Calculated properties

At the DFT (LDA) level, Sc4SnC2Se in P-6m2 shows a cell volume per atom of 16.5 A^3/atom.

In experiments on OsNiBa2O6 (Fm-3m), the ordered moment is 2.13 μB (for Ni, 5 K, neutron powder diffraction in 45 kOe). According to DFT-r2SCAN, OsNiBa₂O₆ in Fm3̄m has a N(E) within ~0.2 eV of E_F of 0.484 states/eV per atom, a spin polarization near the Fermi level of 100 % and a maximum local spin moment of 1.750 μB.

At the DFT-HSE06 level, C₂H₄N₂NiSe₄ in P2₁/c (at the lattice parameters of C₂H₄N₂NiS₄) shows a theoretical lowest direct band-gap energy E_dir of 2.557 eV.

At the CHGNet 0.3.0 (machine-learned potential) level, Al₄GaIr₅ in P4/mmm (shear strain of +1.5% between the [110] and [001] directions) shows a total energy per atom referenced to zero strain of 0.711 meV per atom and a shear stress of 1.054 GPa.

At the SevenNet-l3i5 (machine-learned potential) level, Mg₄CdSeTe₄ in Imm2 shows a Hill shear modulus of 12.09 GPa, a Young's modulus E in the Hill approximation of 32.18 GPa, a Voigt-Reuss-Hill Poisson ratio ν_VRH of 0.331, a longitudinal sound velocity v_l (polycrystalline) of 3.473 km s⁻¹, a polycrystalline shear wave velocity of 1.745 km s⁻¹ and a Debye temperature derived from elastic moduli of 180.9 K.

According to DFT-PBEsol, Zr₄N in Pm3̄m has a cell volume per atom of 18.4 A^3/atom.

At the DFT (LDA) level, A15 Nb₃Si shows a N(E) within ~0.2 eV of E_F of 1.369 states/eV per atom.

According to r2SCAN+rVV10, Ni₂PdLu₃ in P4/mmm has a heat of formation of -0.61 eV per atom.